formula & symmetry & case & theory & result & observed \\
\hline
PtSiP2 & P-4m2 & - & DFT (LDA) & lowest zone-centre optic mode frequency (negative when imaginary) 119.8 1/cm & - \\
PdNi2Al & P4/mmm & -1.5% uniaxial strain along [001] & rSCAN & density of states N(E) averaged over approximately EF ± 0.2 eV 0.639 states/eV per atom; average Fermi velocity 3.219 10⁵ m/s; spin polarization P close to the Fermi level -65.30 %; maximum local spin moment 0.409 μ_B & - \\
TiMnCoSn & F-43m & +3% biaxial strain in the (001) plane & DFT-PBEsol & density of states N(E) averaged over approximately EF ± 0.2 eV 0.360 states/eV per atom; average Fermi velocity 1.538 10⁵ m/s; energy difference ΔE with respect to the unstrained lattice 26.20 meV atom⁻¹; mean in-plane stress σ∥ (positive = tensile) 9.928 GPa & - \\
Zn5Cu4 & I4/mmm & at 16 GPa & DFT (LDA) & density of states N(E) averaged over approximately EF ± 0.2 eV 0.205 states/eV per atom & - \\
SnGe4 & R3m & at 3 GPa & DFT-HSE06 & computed electronic band gap 0.00 eV & - \\
Ca3Se2Te & P-3m1 & - & DFT-r2SCAN & lowest zone-centre optic mode frequency (negative when imaginary) 82.65 1/cm; orientation-averaged phonon thermal conductivity at 300 K 6.640 W m⁻¹ K⁻¹; lattice thermal conductivity perpendicular to the c axis at 300 K 6.667 W m⁻¹ K⁻¹; κL,c(300 K) 6.587 W m⁻¹ K⁻¹; average κL at 300 K (isotopically pure) 6.973 W m⁻¹ K⁻¹ & - \\
CdHgSeTe & Pm & +1.6% uniaxial strain along [001] & sX-LDA & computed electronic band gap 0.31 eV & - \\
C15 TaV2 & Fd-3m & - & DFT-PBEsol & V/N 14.6 Å³ per atom & volume 15.29 Å³/atom (diffraction) \\
B3P2Sb & P3m1 & +1% biaxial strain in the (0001) plane & DFT-r2SCAN & lowest zone-centre optic mode frequency (negative when imaginary) 129.4 1/cm; orientation-averaged phonon thermal conductivity at 300 K 123.0 W m⁻¹ K⁻¹; lattice thermal conductivity perpendicular to the c axis at 300 K 148.9 W m⁻¹ K⁻¹; κL,c(300 K) 71.13 W m⁻¹ K⁻¹; average κL at 300 K (isotopically pure) 140.4 W m⁻¹ K⁻¹ & - \\
MoP & P-6m2 & -1% biaxial strain in the (11-20) plane & DFT-r2SCAN & lowest zone-centre optic mode frequency (negative when imaginary) 408.7 1/cm; total EPC strength λ 0.276; electronic mean free path at T = 300 K 10.91 nm & - \\
AuCd-type MoPt & - & +3.6% shear strain between [010] and [001] & HISS & computed electronic band gap 0.00 eV & - \\
LaCuZnGa2 & I-4m2 & - & OFR2 & heat of formation -0.53 eV atom⁻¹ & - \\
CdPbBi2 & I-42d & - & DFT-r2SCAN & heat of formation 0.09 eV atom⁻¹ & - \\
Ba2AgAu4Bi3 & P-4m2 & - & PBEsol+D3(BJ) & V/N 25.8 Å³ per atom & - \\
K3RbBeP2 & R3m & - & r2SCAN+D3(BJ) & heat of formation -0.51 eV atom⁻¹ & - \\
In4PAs2Sb & Pmm2 & - & PET-MAD-S 1.6 (machine-learned potential) & bulk elastic modulus 54 GPa & - \\